Computed values

When Pt2NiAgAl6 [P3m1] is calculated with EAM (force field), the mean atomic volume is 17 Å³/atom.

We ran rVV10 on 1T-Sc2CCl2 [P-3m1] and found that its mean atomic volume is 18 Å³/atom.

When TiPtTe4 [P2/m] (at 4 GPa) is calculated with r²SCAN+D3(BJ), the mean atomic volume is 25 Å³/atom.

When K2BaIrO5 [Immm] (at 6 GPa) is calculated with DFT (PBEsol), the mean atomic volume is 15 Å³/atom.

Measurements on USn3 (Pm-3m) find a volume of 24.38 Å³/atom (diffraction). When USn3 [Pm-3m] is calculated with hybrid DFT (HSE06) (remark: not the ground state; doubtful), the mean atomic volume is 26 Å³/atom.

When Ti3MoRu3Co [P4mm] (+3% biaxial strain in the (100) plane) is calculated with DFT (PBEsol), the mean atomic volume is 14 Å³/atom.

We ran DFT (PBEsol) on Co2Pt5Ir3Si5 [R3m] and found that its mean atomic volume is 15 Å³/atom.

When BaCu2SnS4 (CBTS) [I222] (at 4 GPa) is calculated with PET-OMat-S (machine-learned potential), the mean atomic volume is 22 Å³/atom.